DFT results

We ran BLYP on Co2RhNi3Mg6 in Immm ((001) biaxial strain, ε = +2%) and found that its volume is 15.0 Å³ per atom. We ran DFT (r2SCAN) on HfCu4ZnAl2 in P4/mmm and found that its volume is 13.8 Å³ per atom. We ran DFT (PBEsol) on Y2TeSeF2 in C2/m and found that its volume is 22.1 Å³ per atom. When Cd2Hg2SeTe3 in P3m1 is calculated with HSE03, the volume is 34.0 Å³ per atom. We ran DFT (PBEsol) on SiSn in Cm and found that its volume is 26.6 Å³ per atom. We ran SCAN on BaLaAuGa in F-43m and found that its volume is 29.2 Å³ per atom. When Ge3Si7 in Imm2 (uniaxial strain ∥ [010]: +0.5%) is calculated with hybrid DFT (HSE06), the volume is 20.9 Å³ per atom. We ran PET-MAD-S 1.6 (machine-learned potential) on CuGaSn in P4/nmm and found that its volume is 19.1 Å³ per atom. When Na2TlNbO4 in I-42m (-2% biaxial strain in the (001) plane) is calculated with DFT-LDA, the volume is 15.4 Å³ per atom. When LaScF6 in Fm-3m is calculated with SevenNet-l3i5 (machine-learned potential), the volume is 20.8 Å³ per atom. When YAlSbAsO8 in I-4m2 is calculated with r2SCAN+D3(BJ)-ATM+SOC, the volume is 12.1 Å³ per atom. When NaCrTiS4 in Cm (pressurized to 2.5 GPa) is calculated with MACE-MPA-0 (machine-learned potential), the volume is 19.5 Å³ per atom. In experiments on TaCo2 (Fd-3m), the volume is 12.59 Å³/atom (diffraction). When C15 TaCo2 is calculated with EAM (force field), the volume is 13.0 Å³ per atom. In the lab, TiC (Fm-3m) shows a volume of 10.13 Å³/atom (diffraction). We ran hybrid DFT (HSE06) on TiC in P-6m2 and found that its volume is 10.6 Å³ per atom. We ran MACE-MPA-0 (machine-learned potential) on Ba2Sr2Ti2Se5S3 in P1 and found that its volume is 30.8 Å³ per atom. We ran DFT (r2SCAN) on GeMoO4 in I41md and found that its volume is 10.4 Å³ per atom. We ran vdW-DF-C09 on Ta2WSi2 in P4/mbm and found that its volume is 15.2 Å³ per atom. When SrMgPdSn2 in F222 is calculated with HISS, the volume is 24.9 Å³ per atom. Measurements on V2O5 (C2/m) find a volume of 12.42 Å³/atom (diffraction). We ran DFT (r2SCAN) on divanadium pentoxide in C2/m and found that its volume is 14.1 Å³ per atom. When SrPdAs in I41md is calculated with DFT (PBEsol), the volume is 22.7 Å³ per atom. When Ba2Zn2SiPb in Amm2 is calculated with hybrid DFT (HSE06), the volume is 30.3 Å³ per atom. We ran PET-OMAD-S (machine-learned potential) on RuRh in P4/mmm and found that its volume is 13.4 Å³ per atom. When SiHF3 in Cmc21 (at 1.5 GPa) is calculated with rVV10, the volume is 12.4 Å³ per atom. Experiment gives NiSi2 (Fm-3m) a volume of 13.17 Å³/atom (diffraction). When NiSi2 in Pnnm is calculated with hybrid DFT (HSE06), the volume is 13.3 Å³ per atom. When Ti2W in I4/mmm ((001) biaxial strain, ε = -1.5%) is calculated with r2SCAN+SOC, the volume is 16.3 Å³ per atom. We ran MACE-MPA-0+D3(BJ) (machine-learned potential) on CdHgZn2Te4 in P-42m and found that its volume is 31.8 Å³ per atom. When GaAl2PAs2 in I-4m2 ((001) biaxial strain, ε = +2.4%) is calculated with DFT (PBEsol), the volume is 22.5 Å³ per atom. When KSe in Immm is calculated with DFT (PBEsol), the volume is 35.8 Å³ per atom. We ran rMS-RPBEl on LiScPtSn in F-43m and found that its volume is 17.2 Å³ per atom. We ran rMS-RPBEl on BaPbTe2 in R-3m and found that its volume is 40.0 Å³ per atom. When TaNb2Cr2Mo in Cmmm ((010) biaxial strain, ε = -2.4%) is calculated with DFT (PBEsol), the volume is 14.7 Å³ per atom. When NiAu2In in P4/mmm is calculated with DFT (r2SCAN), the volume is 16.6 Å³ per atom.